{"formula": "tetragonal NpNi₂Ge₂ (neptunium nickel germanide)", "sg": "I4/mmm", "xc": "HSE12s", "remark": "not the ground state", "average volume per atom [A^3/atom]": 15.8}
{"formula": "CaMgPd2Si2", "sg": "P-3m1", "case": "+0.5% uniaxial strain along [11-20]", "xc": "DFT-PBEsol", "average volume per atom [A^3/atom]": 17.9}
{"formula": "tetragonal Sr-Mn-Sn compound SrMnSn", "sg": "P4/nmm", "case": "at a pressure of 0.5 GPa", "xc": "GAM", "average volume per atom [A^3/atom]": 29.3, "measured": "SrMnSn (P4/nmm) at ambient pressure: volume 27.89 Å³/atom (diffraction)"}
{"formula": "orthorhombic Nb-Ru-Al compound NbRu₄Al₃", "sg": "Cmmm", "case": "-0.8% biaxial strain parallel to (100)", "xc": "PET-MAD-S 1.6 (machine-learned potential)", "average volume per atom [A^3/atom]": 13.8}
{"formula": "cubic Al₂Si₂O₇", "sg": "Fd3̄m", "xc": "rigid-ion Morse (force field)", "average volume per atom [A^3/atom]": 8.6}
{"formula": "Mo3GaC2", "sg": "P63/mmc", "xc": "DFT-r2SCAN", "average volume per atom [A^3/atom]": 12.4}
{"formula": "Sn3Ge7", "sg": "I-4m2", "xc": "PET-OMat-S (machine-learned potential)", "average volume per atom [A^3/atom]": 27.6}
{"formula": "trigonal Nb-Pd-Ga compound Nb₆PdGa", "sg": "P3", "xc": "DFT-PBEsol", "average volume per atom [A^3/atom]": 16.8}
{"formula": "triclinic C₁₀H₆Se₂", "sg": "P1̄", "case": "-1% biaxial strain parallel to (001)", "xc": "PET-OMat-S+D3(BJ) (machine-learned potential)", "average volume per atom [A^3/atom]": 11.5, "measured": "unstrained C10H6Se2 (P-1): volume 12.25 Å³/atom (298 K, diffraction)"}
{"formula": "antiperovskite Ca₃SnO", "sg": "Pm3̄m", "case": "at a pressure of 0.5 GPa", "xc": "MACE-MPA-0 (machine-learned potential)", "average volume per atom [A^3/atom]": 22.9, "measured": "Ca3SnO (Pm-3m) at ambient pressure: volume 22.59 Å³/atom (diffraction)"}
{"formula": "InGa3Al4P8", "sg": "R3m", "xc": "DFT-HSE06", "average volume per atom [A^3/atom]": 21.0}
{"formula": "Ca2TaIr4Si3", "sg": "P-4m2", "xc": "SevenNet-0 (machine-learned potential)", "average volume per atom [A^3/atom]": 17.7}
{"formula": "monoclinic CF₄", "sg": "C2/c", "case": "at a pressure of 8 GPa", "xc": "r2SCAN+D3(BJ)", "average volume per atom [A^3/atom]": 9.2}
{"formula": "trigonal Sn₇Si₂C₃", "sg": "P3m1", "case": "at a pressure of 4 GPa", "xc": "MACE-MPA-0 (machine-learned potential)", "remark": "doubtful: it relaxed to a cell whose proportions differ from the given one's by over 8%", "average volume per atom [A^3/atom]": 19.9}
{"formula": "tetragonal CaInAlSe₄ (calcium indium aluminum selenide)", "sg": "I4̄", "case": "-2% biaxial strain parallel to (100)", "xc": "DFT-HSE06", "average volume per atom [A^3/atom]": 29.1}
{"formula": "monoclinic Hf₂Zr₂Se₇Te", "sg": "Pm", "case": "ε_[100] = -1.5%, uniaxial", "xc": "rev-vdW-DF2", "average volume per atom [A^3/atom]": 25.4}